Within PET-OMAD, anharmonic (SCPH), static frequency at 300 K, on a structure that the potential relaxed and DFT didn't, NaAu4Al4 (space group I422) (temperature: 300) is found to have a static frequency of the lowest optical mode at Γ at 300 K by SCPH in a learned potential of 32 cm⁻¹.

AlGe2Se (space group P-3m1) was studied in HSE, where its calculated band gap equals 1.0 eV.

Mg(BF4)F (space group Cmc2_1) was studied in r2SCAN+rVV10, where its volume equals 13 Å³ per atom.

KAg2P (space group Fddd) was studied in r2SCAN+rVV10, where its magnetic moment equals 0.0 μB per atom.

Within HSE, B4P4N4Se3 (space group P3) is found to have a calculated band gap of 3.1 eV.

Na5MgSnSb (space group Pmmn) was studied in derived from G0W0 from r2SCAN (with r2SCAN's spin-orbit coupling added), where its calculated mismatch between 0.8 eV and the gap by G0W0 with spin-orbit coupling equals 0.00 eV.

Within AMSET (r2SCAN's bands fitted to HSE06's, with spin-orbit coupling), gamma-Sn3N4 is found to have a Seebeck coefficient with 10¹⁹ electrons per cm³ at 300 K by AMSET of -79 μV/K, a rate at which polar phonons scatter electrons in the pure crystal at 300 K of 5.8 per ps and a share of polar phonons in the pure crystal's scattering of electrons at 300 K of 93 %.

LiTlSb2 (space group Pmmm) was studied in r2SCAN+rVV10, where its density equals 7.16 g/cm³, its energy above competing phases equals 48 meV/atom, its cohesive energy equals 2.60 eV/atom and its states at Fermi level equals 0.26 per eV per atom.

Within r²SCAN, ScZn2Ga3 (space group P4mm) is found to have a share of sunlight that a flat surface absorbs of 28 %, a plasmonic quality −ε1/ε2 at 633 nm of 0.44, a reflectance at 633 nm of 74 %, a transmittance of daylight through a film 10 nm thick of 10 %, a contrast of the reflectance between polarisations at 633 nm of 6 points and a ratio of the second-greatest to the greatest of the three principal plasma energies of 1.

Within r2SCAN+rVV10, KAlH2F2 (space group P4/mmm) is found to have a formation energy of -1.9 eV per atom.

Within r²SCAN, Ac3GaO6 (space group P2_1/c) is found to have a formation energy of -3.1 eV per atom.

Zn2SnAs2 (space group P-3m1) was studied in r²SCAN, where its density equals 6.22 g/cm³, its energy above competing phases equals 97 meV/atom and its states at Fermi level equals 0.09 per eV per atom.

NaTlO (space group P21/m) was studied in r2SCAN+rVV10, where its formation energy equals -1.1 eV per atom.

Within Boltzmann equation in PET-MAD, on a structure that the potential relaxed and DFT didn't, PbHfO4 (space group Pca21) (temperature: 300) is found to have a mean lattice thermal conductivity at 300 K by the Boltzmann equation in a learned potential of 8.46 W/(m K), a lattice thermal conductivity in its best direction at 300 K by the Boltzmann equation in a learned potential of 10.00 W/(m K), a lattice thermal conductivity in its worst direction at 300 K by the Boltzmann equation in a learned potential of 6.44 W/(m K), a ratio of the best direction's lattice thermal conductivity to the worst's at 300 K by the Boltzmann equation in a learned potential of 1.55, a mean lattice thermal conductivity with one isotope of each element at 300 K by the Boltzmann equation in a learned potential of 8.48 W/(m K) and a mean width of the phonons, as a share of their frequency, at 300 K by the Boltzmann equation in a learned potential of 1.5 %.

NaBiW2O8 (space group I-4) was studied in r2SCAN+rVV10 (remark: without LO-TO splitting), where its highest zone-center phonon equals 919 cm⁻¹. In experiments on NaBiW2O8 (alloy, I41/a), the highest zone-centre phonon is 910 cm⁻¹ (Raman).

CeOs4P12 (space group Im-3) was studied in r²SCAN, where its largest atomic moment equals 0.56 μB, its magnetisation equals 0.00 T and its lead of parallel spins over the best other order equals -19 meV per magnetic atom.

Within r²SCAN, RbVMoO6 (space group P1) is found to have an electronic permittivity of 4.73, a lowest optical vibration of 34 cm⁻¹, a highest vibration at Γ, with the longitudinal shift of 967 cm⁻¹, a largest principal Born charge of Mo of 10.67 e and a largest principal refractive index of 2.26.

alpha-NaOH was studied in HSE06+D3, where its calculated least direct gap equals 5.07 eV, its density equals 2.24 g/cm³ and its energy above competing phases equals 16 meV/atom. As measured, it has a density of 2.03 g/cm³.

AgAcO3 (space group Pnma) (temperature: 300) was studied in Boltzmann equation in PET-MAD, on a structure that the potential relaxed and DFT didn't, where its mean lattice thermal conductivity at 300 K by the Boltzmann equation in a learned potential equals 5.65 W/(m K), its lattice thermal conductivity in its best direction at 300 K by the Boltzmann equation in a learned potential equals 8.44 W/(m K), its lattice thermal conductivity in its worst direction at 300 K by the Boltzmann equation in a learned potential equals 3.95 W/(m K), its ratio of the best direction's lattice thermal conductivity to the worst's at 300 K by the Boltzmann equation in a learned potential equals 2.14, its mean lattice thermal conductivity with one isotope of each element at 300 K by the Boltzmann equation in a learned potential equals 5.66 W/(m K) and its mean width of the phonons, as a share of their frequency, at 300 K by the Boltzmann equation in a learned potential equals 1.8 %.

Within r²SCAN, DyPdSb (space group P63mc) is found to have a density of 9.65 g/cm³, an energy above competing phases of 63 meV/atom and a states at Fermi level of 0.07 per eV per atom.

Pt3CuAl8 (space group I4/mmm) was studied in LDA, where its volume equals 16 Å³ per atom.

Within r²SCAN, KAu(BrO3)4 (space group P1) is found to have a magnetic moment of 0.0 μB per atom.

Within G0W0 from r2SCAN, CsSnCl3 (space group R3m) is found to have a least direct gap by G0W0 from r2SCAN of 2.50 eV and an excess of the least direct gap over the band gap by G0W0 from r2SCAN of 0.00 eV. In experiments on CsSnCl3 (cubic perovskite, Pm-3m), the band gap is 2.83 eV (powder, 300 K, UV-visible diffuse reflectance).

CsBeNbO4 (space group F-43m) was studied in r²SCAN, where its magnetic moment equals 0.0 μB per atom.

ScTiMo2C4 (space group P-3m1) was studied in r²SCAN, where its density equals 6.54 g/cm³, its energy above competing phases equals 10 meV/atom, its cohesive energy equals 6.84 eV/atom and its states at Fermi level equals 0.56 per eV per atom.

Within r²SCAN, W3MoC4 (space group P-6m2) is found to have a formation energy of -0.2 eV per atom.

Within r²SCAN, FePdH (space group R3m) is found to have a largest atomic moment of 2.81 μB, a magnetisation of 1.26 T, a size of the spin polarisation at Fermi level of 51 % and a lead of parallel spins over the best other order of 34 meV per magnetic atom.

CsICl2 (space group R-3m) was studied in HSE06+D3, where its formation energy equals -1.3 eV per atom. In the lab, it shows a formation enthalpy of -511 kJ/mol (powder, reaction calorimetry with aqueous silver nitrate).

CoNiBeSi (space group P42/mmc) was studied in r²SCAN, where its bulk modulus equals 220 GPa.

Within r2SCAN+rVV10, ThTiBr4Cl4 (space group I-4) is found to have a formation energy of -1.8 eV per atom.

ZrTiGeO6 (space group P312) was studied in r²SCAN, where its formation energy equals -2.9 eV per atom.

Within r2SCAN+D4, Zn2(TeO3)Cl2 (space group Pccn) is found to have an exfoliation energy of 17.6 meV/Å².